DFT results

Q: What does r2SCAN give for the neutral point defect Va_Pb (next to 2 Se and 4 Te) in ordered PbSe₀.₅Te₀.₅ in P4mm (32-atom cell)?
A: The calculated widest gap near the Fermi level is 0.666 eV and the calculated gap between filled and empty levels is 0.000 eV.
In the lab, undoped PbSe0.5Te0.5 (alloy, Fm-3m) shows a band gap of 0.3 eV (300 K, optical gap).

Q: What does WC give for BeBr2 in P3121?
A: The calculated widest gap near the Fermi level is 4.908 eV and the calculated gap between filled and empty levels is 4.908 eV.

Task: estimate the PBE result for the (11-20) surface of In4NP2As in R3m (6.1 Å film).
Answer: calculated smallest direct gap 0.656 eV

Q: What does r2SCAN give for the point defect Ag_Pt in Ni₄Pd₂PtMn in P4mm (1 in 4)?
A: The density of states within about 0.4 eV of the Fermi level is 0.867 states/eV per atom, the spin polarisation near the Fermi level is -56.81 %, the net spin moment of the cell is 31.2 μB and the largest spin moment on one atom is 3.800 μB.